| Formula | Space group | Case | Method | Remark | Result | experiment |
|---|---|---|---|---|---|---|
| Nb3In | Pm-3n | - | r2SCAN meta-GGA | - | V/N 19 Å³ per atom | volume 18.64 Å³/atom (diffraction) |
| zinc-blende InP | F-43m | - | DFT (PBEsol) | - | V/N 25 Å³ per atom | volume 25.41 Å³/atom (diffraction) |
| γ-AlTi | P4/mmm | pressurized to 5 GPa | r2SCAN meta-GGA | - | lowest Γ-point phonon frequency excluding acoustic modes (imaginary reported as negative) 292.5 1/cm; ρ_ab (phonon-limited, 300 K) 13.36 μΩ cm; e-ph resistivity at 300 K (I ∥ c) 24.26 μΩ cm; electron-phonon interaction constant lambda 0.380; mean free path l_e of conduction electrons at 300 K 6.485 nm | AlTi (phase not stated) at ambient pressure: resistivity 48.5 μΩ cm (fused sample) |
| HfSiC2 | P3m1 | - | B3LYP | - | computed E_g 2.4 eV | - |
| HfWN | P3m1 | - | DFT (PBEsol) | - | Θ_D (elastic) 416.0 K | - |
| Al2AsP | P-4m2 | - | DFT (PBEsol) | - | shear modulus (VRH average) 42.50 GPa; VRH Young's modulus 108.2 GPa; maximum zone-centre vibrational frequency of the computational cell 412.9 1/cm; mixing energy relative to AlAs and AlP in the F-43m structure 6.868 meV/atom; Poisson's ratio from the Hill-averaged bulk and shear moduli 0.273; polycrystalline longitudinal sound velocity 6.663 km/s | - |
| TaKSe3 | Pm-3m | - | DFT (PBEsol) | without LO-TO splitting | highest-frequency Γ mode without LO–TO splitting 223 1/cm | - |
| ScNaS2 | R-3m | - | DFT (PBEsol) | - | incompressibility 56 GPa | - |
| PbMgSe2 | R-3m | on the lattice of PbCdSe2 | DFT (PBEsol) | - | shear modulus (VRH average) 27.59 GPa; VRH Young's modulus 69.99 GPa; elastic stiffness coefficient c11 81.19 GPa; elastic stiffness coefficient c12 31.45 GPa; elastic stiffness coefficient c13 36.17 GPa | - |
| Zn2STe | P3m1 | +1% (0001) biaxial strain | DFT (PBE) | - | V/N 25 Å³ per atom | - |
| BAlN2 | P3m1 | - | HSE06@PBE | - | computed E_g 5.6 eV | - |
| alpha-Sn | Fd-3m | at 0.5 GPa | r²SCAN+rVV10 | - | mean density of states in a window of roughly ±0.2 eV centred on E_F 0.025 states/eV per atom | - |